| Compound | Space group | System | lab value | Theory | Remark | Volume per atom [Å³/atom] |
|---|---|---|---|---|---|---|
| orthorhombic AlZr2SiGe | #44 | - | - | PET-OMat-S (machine-learned potential) | - | 17.9 |
| rhombohedral titanium tin platinum sulfide (TiSnPtS6) | #146 | +2.4% biaxial strain parallel to (0001) | - | SevenNet-0+D3(BJ) (machine-learned potential) | doubtful: it relaxed to a cell whose proportions differ from the given one's by over 8% | 19.4 |
| Ga3B2Sb5 | R3m | - | - | r2SCAN+rVV10 | - | 24.1 |
| tetragonal Pd4NiCoFe2P4 | #121 | - | - | DFT-HSE06 | - | 12.3 |
| cubic cesium vanadium arsenide (CsVAs2) | #227 | - | - | r2SCAN+D3(BJ)-ATM+SOC | - | 35.7 |
| tetragonal MgCaSi2N4 | #82 | - | - | DFT-r2SCAN | - | 11.3 |
| 2H-copper aluminum oxide | #194 | ε_[1-100] = -1.5%, uniaxial | unstrained CuAlO2 (P63/mmc): volume 9.99 Å³/atom (diffraction) | PET-OMAD-S (machine-learned potential) | - | 9.8 |
| rhombohedral SnCdAsSb | #160 | ε_[0001] = +3%, uniaxial | - | DFT-HSE06 | - | 32.4 |
| Au3Cu5 | Cmmm | at 3 GPa | - | EAM (force field) | - | 13.5 |
| moissanite-6H (silicon carbide) | - | - | volume 10.36 Å³/atom (6-layer polytype, diffraction) | DFT-PBEsol | - | 10.4 |
| tetragonal V-Cr compound VCr7 | #139 | - | - | HSE03 | - | 11.3 |
| monoclinic Cu3SbTe4 | #12 | - | - | MS0 | - | 22.9 |
| orthorhombic Zr-Zn-Al compound ZrZnAl2 | #65 | - | - | DFT-HSE06 | - | 16.8 |
| tetragonal Ta-Pt-Zn compound TaPt3Zn2 | #123 | - | - | r2SCAN-L | - | 15.2 |
| monoclinic ordered Si0.5Sn0.5 | #8 | P = 3 GPa | - | GFN1-xTB (tight binding) | - | 25.1 |
| hexagonal cesium yttrium thallium selenide (CsY2TlSe4) | #187 | ε_[0001] = -1%, uniaxial | - | DFT-PBEsol | - | 29.3 |